compound, space group, case, theory, remark, calculated minimum direct band gap [eV], experiment
rhombohedral MgZnO2, R-3m, -, DFT-PBEsol, -, 2.880, "MgZnO2 (alloy, P63mc): band gap 4.5 eV (film)"
CsPbCl2Br perovskite, P4/mmm, uniaxial [100] strain of -3%, SCAN, -, 1.674, "unstrained CsPbCl2Br (alloy, Pnma): band gap 2.88 eV"
trigonal Al2CS, P3m1, -, GW (G0W0@PBE), -, 3.156, -
Si4Ge2As3P3, -, two-dimensional structure, HSE06@PBE, -, 2.461, -
InAlP2, P-4m2, -0.5% biaxial strain in the (001) plane, B3PW91, -, 2.810, "In0.5Al0.5P (zincblende random alloy, F-43m): smallest direct gap 2.6 eV (film, low-temperature optical absorption)"
orthorhombic SrPbTi2O6, Pmm2, -, PBE0, -, 4.256, -
monoclinic Al4P3Sb, Cm, -, DFT-PBE, -, 0.830, -
monoclinic BiAl3O6, Pm, -, DFT-PBE, -, 0.605, -
trigonal CdZn7S8, P3m1, -, HSE06@PBE, -, 2.571, -
orthorhombic LaAsTe, Pnma, +2.4% isotropic strain within the (001) plane, DFT-PBE, doubtful: the gap is so narrow that the bands may be crossed or inverted, 0.077, -
2H-tin disulfide, P-3m1, +1.2% isotropic strain within the (0001) plane, HSE06@PBE, -, 2.253, unstrained SnS2 (P-3m1): smallest direct gap 2.88 eV (optical measurement)
gallium telluride (GaTe), -, two-dimensional structure, HSE06@PBE, -, 2.504, -
trigonal Bi2Sb4Te9, P-3m1, -4.5% isotropic strain within the (0001) plane, DFT-HSE06, -, 0.718, -
rhombohedral Cd5S3Se2, R3m, "(0001) in-plane biaxial strain of +3%, no out-of-plane cell relaxation", DFT-PBEsol, -, 0.557, -
hexagonal GeSiC2, P6_3mc, -, GLLB-SC, -, 4.323, -
monoclinic Cs4As3Cl3, Cm, +2% isotropic strain within the (001) plane, HSE06@PBE, -, 1.023, -